Task: estimate the r²SCAN result for In2Sc3Y2N7 [I4mm].
Answer: lattice parameter along the a axis 3.319 Å and length of lattice vector c 32.55 Å

Task: estimate the r2SCAN+rVV10 result for Ti4PbZnN2 [P-6m2].
Answer: lattice parameter along the a axis 3.088 Å and length of lattice vector c 13.46 Å

Q: What does r²SCAN give for Te replacing Cu (site 2 of 2) in kesterite copper zinc germanium sulfide (site fraction 1/8)?
A: The lattice parameter along the a axis is 5.376 Å, the length of lattice vector c is 10.72 Å and the volumetric strain based on volume per atom is 4.492 %.

Q: What does r²SCAN give for Ga substituting for In (11-fold site) in Au7In6Sn2 [R3] (1 in 12)?
A: The lattice parameter along the a axis is 7.815 Å, the length of lattice vector c is 19.67 Å, the average distance from the dopant site to its 11 nearest neighbors is 3.081 Å and the volumetric strain based on volume per atom is -1.662 %.

Q: What does r²SCAN give for Al2Co5Ir [Amm2]?
A: The lattice parameter along the a axis is 4.211 Å, the unit-cell edge length b is 5.001 Å and the length of lattice vector c is 9.060 Å.

Task: estimate the r²SCAN result for As substituting for Co in Heusler FeCo2Ge [Fm-3m] (1 in 16).
Answer: lattice parameter along the a axis 5.759 Å, average distance from the dopant site to its 8 nearest neighbors 2.586 Å and volumetric strain based on volume per atom 2.915 %

Q: What does r²SCAN give for BiYLaTe [R3m]?
A: The lattice parameter along the a axis is 4.538 Å and the length of lattice vector c is 22.18 Å.

Task: estimate the HSE result for Zn replacing Ni in NiBa3O4 [R-3c] (site fraction 1/4).
Answer: lattice parameter along the a axis 7.852 Å, length of lattice vector c 16.62 Å, average distance from the dopant site to its 3 nearest neighbors 1.878 Å and volumetric strain based on volume per atom 0.275 %

Q: What does r²SCAN give for HgAgSI [P212121]?
A: The lattice parameter along the a axis is 7.151 Å, the unit-cell edge length b is 7.792 Å and the length of lattice vector c is 8.629 Å.

Q: What does r²SCAN give for Y8GeAs4S3 [R-3m]?
A: The lattice parameter along the a axis is 8.111 Å and the length of lattice vector c is 19.83 Å.

Measurements on Cs2PdHgCl6 (I4/mmm) find a = 7.432, c = 10.874 Å (diffraction).
Task: estimate the HSE result for Cs2PdHgCl6 [I4/mmm].
Answer: lattice parameter along the a axis 7.583 Å, length of lattice vector c 11.08 Å, crystal density 4.093 g/cm3, mean NN distance 2.616 Å and shortest nearest-neighbor distance 2.314 Å

Task: estimate the r²SCAN result for Fr3OI [P63/mmc].
Answer: lattice parameter along the a axis 8.308 Å and length of lattice vector c 7.305 Å

Q: What does r²SCAN give for Sb replacing Al in tetragonal AlPt3 [P4/mbm] (site fraction 1/8)?
A: The lattice parameter along the a axis is 5.516 Å, the length of lattice vector c is 7.878 Å and the volumetric strain based on volume per atom is 1.592 %.

Task: estimate the r²SCAN result for Ba4PBiO [I4mm].
Answer: lattice parameter along the a axis 5.179 Å and length of lattice vector c 18.37 Å

Task: estimate the r²SCAN result for In5FeLa [P4/mmm] (remark: not the ground state).
Answer: lattice parameter along the a axis 4.703 Å and length of lattice vector c 7.724 Å

Task: estimate the GGA-PBEsol result for InNi2IrB [P2/m].
Answer: lattice parameter along the a axis 3.929 Å, unit-cell edge length b 3.930 Å and length of lattice vector c 4.044 Å